## CuMgKSe2 [P2/c, no. 13], pressure: 2 GPa
PBEsol results
calculated Eg (direct): 1.880 eV

## MgZn3Se4 [P-43m]
HSE06 results
calculated Eg (direct): 2.602 eV
reciprocal of the direction-averaged inverse hole effective mass: 0.340 m_0

## K2TeBr4I2 [I4/m, no. 87]
LDA results
calculated Eg (direct): 2.095 eV

## ordered Ba0.8Ca0.2Te [R-3m, no. 166]
r²SCANh results
calculated Eg (direct): 2.904 eV

## SiH3Br [Cmc21]
PBE0 results
calculated Eg (direct): 6.934 eV

## TaLuN2O [Ima2, no. 46], lattice fixed to that of LaTaN2O
HSE06 results
calculated Eg (direct): 2.720 eV

## ordered SnS0.25Se1.75 [P3m1, no. 156]
HSE06 results
calculated Eg (direct): 1.224 eV

## Lu2C3N6 [R32, no. 155], +2.25% equibiaxial strain in (10-10)
HISS results
calculated Eg (direct): 5.455 eV

## AlInBeSe4 [I-4, no. 82]
RS-DDH results
calculated Eg (direct): 2.771 eV

## NaGaIn2I6 [R-3]
r²SCAN+SOC results
calculated Eg (direct): 0.960 eV

## SnSi3 [Pmmn], -4.5% uniaxial strain along [010]
CAM-B3LYP results
calculated Eg (direct): 3.516 eV

## HgZnSSe [P3m1], +1% biaxial strain in the (0001) plane
HSE06 results
calculated Eg (direct): 0.822 eV

## GeS2 (germanium disulfide) [I-42d, no. 122], -2.4% strain applied along the [110] axis
GLLB-SC results
calculated Eg (direct): 4.352 eV

## ordered Hg0.5Cd0.5C2N2S2 [I-4, no. 82], under uniaxial strain of +3% in the [100] direction, other dimensions fixed
PBEsol results
calculated Eg (direct): 2.887 eV
lab value: unstrained Hg0.5Cd0.5C2N2S2 (I-4): band gap = 3.27 eV

## ordered GeS0.5Se1.5 [C2, no. 5]
HSE06 results
calculated Eg (direct): 3.013 eV

## Mg3Cd3Se5Te [P3m1, no. 156]
r2SCAN results
calculated Eg (direct): 1.417 eV

## ZnN6 [P21/c, no. 14], +2% equibiaxial strain in (001)
HSE06+D3(BJ) results
calculated Eg (direct): 5.285 eV

## Ti2PbO5 [Pmmn, no. 59], pressure: 1.5 GPa
evGW0@PBEsol results
calculated Eg (direct): 4.954 eV

## MoZnN2 [P63/mmc, no. 194], +1.5% biaxial strain parallel to (10-10), zero out-of-plane strain
AM05 results
remark: doubtful: the gap is so narrow that the bands may be crossed or inverted
calculated Eg (direct): 1.428 eV

## 1T-tin diselenide [P-3m1, no. 164]
TASK results
calculated Eg (direct): 1.934 eV
lab value: smallest direct gap = 1.62 eV (CdI2 type (C6), direct transition, optical absorption)

## KLiWO4 (lithium potassium tungstate) [I-4, no. 82]
GW (G0W0@r²SCAN) results
calculated Eg (direct): 7.459 eV

## Cd2Mg2STe2Se [Amm2]
PBEsol results
calculated Eg (direct): 1.105 eV

## tetragonal barium peroxide, -0.75% strain applied along the [110] axis
LDA results
calculated Eg (direct): 1.992 eV

## β-tellurium trioxide, +1.6% equibiaxial strain in (10-10)
r2SCAN results
calculated Eg (direct): 1.727 eV